Computed values

We ran PBEsol on Cd5S3Se2 [R3m] and found that its average volume per atom is 26 Å³/atom. When NaScPBr [#160] is calculated with MACE-MPA-0 (machine-learned potential), the average volume per atom is 24 Å³/atom. We ran PET-MAD-S 1.6 (machine-learned potential) on CoNiB2 [#38] (-1.5% biaxial strain in the (001) plane) and found that its average volume per atom is 8 Å³/atom. When Ru2CuNi [#47] is calculated with PET-OMat-S (machine-learned potential), the average volume per atom is 13 Å³/atom. We ran PET-OMAD-S (machine-learned potential) on Sc2GaN3 [#164] (+1% biaxial strain in the (0001) plane) and found that its average volume per atom is 11 Å³/atom. When silver monoiodide [#216] (+1.5% biaxial strain in the (001) plane) is calculated with GFN1-xTB (tight binding), the average volume per atom is 36 Å³/atom. Experimentally, unstrained AgI (F-43m) has a volume of 34.31 Å³/atom (diffraction). When PO2 [#225] is calculated with SCAN, the average volume per atom is 9 Å³/atom. We ran PBEsol on TiHfCN [P4/mmm] and found that its average volume per atom is 11 Å³/atom.